DFT results

1. cubic perovskite Br₃CaCs: LDA mean atomic volume 34.2 Å3/atom
2. CsKNaScF6 (Pmmm): LDA mean atomic volume 14.8 Å3/atom
3. SSeSi (P3m1): MACE-MPA-0+D3(BJ) (machine-learned potential) mean atomic volume 19.5 Å3/atom
4. clinocervantite (O₂Sb): r2SCAN mean atomic volume 12.8 Å3/atom; vs experiment: volume 12.66 Å³/atom (diffraction)